WGeSi (space group I4mm, tetragonal) by r²SCAN (remark: doubtful: it includes the strain energy of another functional's geometry) → ΔEf -0.1 eV atom⁻¹
TiOBr (space group Pmmn, orthorhombic), 2D form, 1 layer thick by MACE-MPA-0 (machine-learned potential) (remark: doubtful: it includes the strain energy of another functional's geometry) → ΔEf -2.3 eV atom⁻¹
GeAsSe, neutral Se vacancy in a sheet, 24-atom cell by PBEsol → out-of-plane distance between the outermost atoms 3.387 Å, average outward displacement of the defect's nearest neighbors -0.236 Å, largest host-atom relaxation distance 0.399 Å
β-GaS, 2D form, 3L by LDA → IP 6.0 eV [experiment: GaS (P63/mmc): ionisation energy 6.5 eV]
Sn2GeSi (space group P3m1, trigonal) by SevenNet-l3i5 (machine-learned potential) (remark: without LO-TO splitting) → highest-frequency Γ mode without LO–TO splitting 299 cm^-1
Na2Ba6BiSbO12 (space group R-3, rhombohedral) by LDA → ρ_calc 6.417 g/cm³, average nearest-neighbor distance 2.244 Å, lattice constant a 10.23 Å, c-axis lattice parameter 11.93 Å, mean nearest-neighbour (NN) distance of bismuth for a coordination number of 6 2.120 Å, mean nearest-neighbour (NN) distance of antimony for a coordination number of 6 2.021 Å
InAlZnO4 (space group Cm) by SevenNet-l3i5 (machine-learned potential) → average volume per atom 12 Å^3/atom
AlBP2 (space group Imm2, orthorhombic) by r²SCAN → density of states within about 0.4 eV of the Fermi energy 0.128 states/eV per atom
Pd4SiGe3 (space group R3) by PET-OMAD-S (machine-learned potential) → ΔEf -0.4 eV atom⁻¹
WMo5 (space group P2/m, monoclinic), (100) face, d_slab = 10.9 Å by EAM (force field) → surface energy 2.8 J m-2
WMoSe4 (space group P-6m2, hexagonal), arsenic atom occupying a selenium lattice site (next to 3 W), site fraction 1/16 by PBE+D3(BJ) → lattice constant a 3.289 Å, c-axis lattice parameter 12.57 Å, mean distance between the dopant and its 3 nearest neighbours 2.531 Å, relative variation of the volume per atom -0.938 %
Sn2Ge2SSe3 (space group Pm, monoclinic), neutral vacancy on the selenium sublattice (site 4 of 6), 32-site supercell, all Δμ = 0 relative to the elemental phases by SCAN (remark: doubtful: it includes the strain energy of another functional's geometry) → formation energy 2.1 eV
LaCuOSe (space group P4/nmm, tetragonal) by PBEsol → average volume per atom 17 Å^3/atom [experiment: volume 18.19 Å³/atom (diffraction)]
Cu7AuAg4Sn4 (space group P-43m, cubic) by optB88-vdW (remark: doubtful: it includes the strain energy of another functional's geometry) → energy relative to the composition-weighted average of Cu2AgSn and Au2AgSn in their Fm-3m forms 9.266 meV/atom
AgGaSeTe (space group Cc, monoclinic), (010) face, d_slab = 4.3 Å by HSE06@PBE → EA 3.4 eV
Rb2Cd8As5P (space group Pm) by PBE → energy relative to the composition-weighted average of RbCd4As3 and RbCd4P3 in their R-3m forms -0.502 meV/atom
GaLuO3 (space group R3c) by PBEsol → c44 68.45 GPa, max. Γ phonon freq. (computed cell) 644.4 cm^-1, isotropic Poisson ratio (VRH) 0.305, longitudinal wave velocity of the polycrystalline aggregate 5.394 km s⁻¹, transverse sound velocity vt of the polycrystalline aggregate 2.855 km s⁻¹, ΘD (elastic) 425.9 K
TiTaSi4 (space group C2/m, monoclinic), (100) face, d_slab = 20.4 Å by r²SCAN → surface energy 1.6 J m-2
B2 MnZn (space group Pm-3m, cubic) by LDA → density of states within about 0.4 eV of the Fermi energy 0.695 states/eV per atom, largest local spin magnetic moment μ_spin 3.375 μB [experiment: Mn0.50Zn0.50 (alloy, β1, CsCl type, Pm-3m): ordered moment 3.4 μB (for Mn, canted, total Mn moment, neutron diffraction)]
PbSn4Te5 (space group I4/mmm), (110) surface, 9.7 Å film by PBE → IP 4.2 eV
MnP-type CrAs by PBEsol → average volume per atom 15 Å^3/atom [experiment: volume 15.57 Å³/atom (diffraction)]
Al2Au (space group I4/mcm, tetragonal) by r²SCAN → density of states within about 0.4 eV of the Fermi energy 0.320 states/eV per atom
IrCuAl2 (space group Cmme, orthorhombic), (110) face, d_slab = 10.8 Å by PBE+rVV10L → workfunction 4.8 eV
Pb4TeSSe2 (space group I4/mmm, tetragonal), (100) face, d_slab = 12.3 Å by r²SCAN+rVV10 → IP 4.4 eV